DFT results

GaAl2B2N5 [Cm], -1% uniaxial strain along [001] / SevenNet-l3i5 (machine-learned potential) / energy relative to the unstrained structure: 0.771 meV per atom / uniaxial stress σ (positive in tension): -2.771 GPa
Mg₄PdZn [#12], -1% uniaxial strain along [010] / PBE / longest center-to-vertex distance in the Pd coordination polyhedron: 2.764 Å
ordered GaP₀.₂As₀.₈ [#82] / PBE0 / computed VBM–CBM gap: 1.9 eV [experiment: GaP0.2As0.8 (alloy, F-43m): band gap 1.65 eV (300 K, direct, electroreflectance)]
C₂N₂S₂Sr [#15] / PBEsol (remark: doubtful) / electron effective mass m*: 1.59 mₑ
lithium molybdate [#227] / PBE / volume per atom: 11 Å3/atom [experiment: Li2MoO4 (R-3): volume 13.49 Å³/atom (150 K, diffraction)]
SiCoGe [P-62m] / PET-OMat-S (machine-learned potential) (remark: without LO-TO splitting) / highest optical phonon frequency at Γ: 302 1/cm
ordered Si₀.₅Ge₀.₁₂₅Sn₀.₃₇₅ [#8], -1.5% biaxial strain in the (001) plane / PBEsol / computed VBM–CBM gap: 0.0 eV
Hf2ZrGeO8 [P2/m], -1.5% biaxial strain in the (001) plane / r2SCAN / electron effective mass m*: 0.56 mₑ
ordered In₀.₅Al₀.₅N [#123] / PBEsol / volume per atom: 11 Å3/atom
Ni₂Si₃W [#26] / PBE / a-axis length: 3.447 Å / lattice parameter b: 8.701 Å / c lattice constant: 5.223 Å
manganese phosphorus trisulfide [#12], +2.25% uniaxial strain along [010], other dimensions held / PBE0 / net magnetization: 0.0 Bohr magnetons per atom
Cd₂MgSSe₂ [#164], on the lattice of MgPb2SSe2 / r2SCAN / lowest q = 0 optical phonon frequency ν_opt (minus sign if imaginary): -102.5 1/cm